Calculated properties

Q: What does HSE give for hexagonal ZrSi2 [P6/mmm]?
A: The N(E) within ~0.2 eV of EF is 0.433 states/eV per atom and the mean carrier speed at the Fermi energy is 8.739 10⁵ m/s.

Q: What does GGA-PBEsol give for trigonal IrCu2Al3 [P-3m1]?
A: The N(E) within ~0.2 eV of EF is 0.267 states/eV per atom, the Hill shear modulus is 62.77 GPa, the VRH-averaged elastic modulus E is 167.3 GPa, the elastic stiffness c11 is 278.4 GPa, the elastic stiffness c12 is 127.6 GPa and the elastic stiffness c13 is 91.68 GPa.

Q: What does GGA-PBEsol give for rhombohedral YCuSeTe [R-3m] (remark: without LO-TO splitting)?
A: The ω_max(Γ) is 203 cm-1.

Task: estimate the GGA-PBEsol result for tetragonal In2AlNAs2 [I-4m2].
Answer: Hill shear modulus 33.71 GPa, VRH-averaged elastic modulus E 88.54 GPa, elastic stiffness c11 134.2 GPa, elastic stiffness c12 43.01 GPa, elastic stiffness c13 63.61 GPa and elastic stiffness c33 103.4 GPa

Task: estimate the GGA-PBEsol result for WMoPt2Al4 [Pmmm].
Answer: Debye temperature from elastic constants 337.1 K

Q: What does GGA-PBEsol give for tetragonal Au2CuSbSe4 [I-42m] (under 0.5 GPa) (remark: without LO-TO splitting)?
A: The ω_max(Γ) is 203 cm-1.

In the lab, Li3PO4 (Pnma) shows an optical gap of 8.16 eV (single crystal, 293 K, optical absorption edge at K = 100 cm-1).
Task: estimate the HSE result for cubic Li3PO4 [P-43m].
Answer: calculated smallest valence-to-conduction band gap at the same k-point 7.355 eV

Q: What does SG4 give for LaNi3Zn2 [Cmmm]?
A: The volume is 15.0 Å³ per atom.